{"compound": "scandium oxide", "space_group": "Pbca", "experiment": "Sc2O3 (Ia-3): electronic permittivity 3.96 (square of refractive index), refractive index 1.99", "method": "DFT (r2SCAN)", "lowest optical phonon at the zone centre (negative if imaginary) [cm⁻¹]": 88.36, "mean electronic relative permittivity": 4.489, "long-wavelength refractive index (mean over directions)": 2.119}
{"compound": "Nb7W5", "space_group": "Cmmm", "method": "PET-OMat-S (machine-learned potential)", "volume [Å³ per atom]": 17.3}
{"compound": "Ag3AsO4", "space_group": "P-43n", "method": "rSCAN", "density of states within about 0.4 eV of the Fermi level [states/eV per atom]": 0.247}
{"compound": "PtSeS", "space_group": "P2/m", "system": "58% unlike-species pairs, P2/m ordering", "method": "PET-MAD-S 1.6 (machine-learned potential)", "remark": "doubtful: it includes the strain energy of another functional's geometry", "energy of formation [eV per atom]": -0.46}
{"compound": "FeCSi", "space_group": "C2/m", "system": "cell parameters taken from FeBSi", "method": "DFT (r2SCAN)", "net moment [μB per atom]": 0.52}
{"compound": "C2H8MgN2O4S2", "space_group": "P21/c", "system": "at 8 GPa", "experiment": "C2H8MgN2O4S2 (P21/c): a = 7.872, c = 7.495 Å (powder XRD, on the paper's own axes)", "method": "HSE06+D3", "lattice constant a [Å]": 6.739, "lattice constant b [Å]": 9.057, "lattice constant c [Å]": 5.928, "density [g/cm³]": 2.022, "mean distance to the nearest neighbour [Å]": 1.138, "shortest distance from O to its first shell of neighbours [Å]": 0.971}
{"compound": "ordered Ba0.75Ca0.25Se", "space_group": "P4/mmm", "method": "PET-OMat-S (machine-learned potential)", "remark": "without LO-TO splitting", "top optical phonon [cm⁻¹]": 182}
{"compound": "ordered GeSe0.5Te0.5", "system": "2D sheet, biaxial strain ε∥ = +1.5%", "method": "DFT (PBEsol)", "remark": "doubtful", "electron affinity [eV]": 3.70}
{"compound": "CePtPO", "space_group": "P4/nmm", "system": "at a pressure of 8 GPa", "method": "DFT (r2SCAN)", "change in volume [%]": -6.834}
{"compound": "MnNi7", "space_group": "P-6m2", "method": "DFT (PBEsol)", "density [g/cm³]": 9.102, "mean distance to the nearest neighbour [Å]": 2.448, "lattice constant a [Å]": 4.937, "lattice constant c [Å]": 4.025, "mean distance from the Mn site to its 12 nearest neighbours [Å]": 2.474}
{"compound": "Zn3Pb2S4Se", "space_group": "I-4m2", "method": "DFT (PBEsol)", "calculated band gap [eV]": 0.00}
{"compound": "ScInS2", "space_group": "R3m", "method": "hybrid DFT (HSE06)", "volume [Å³ per atom]": 22.8}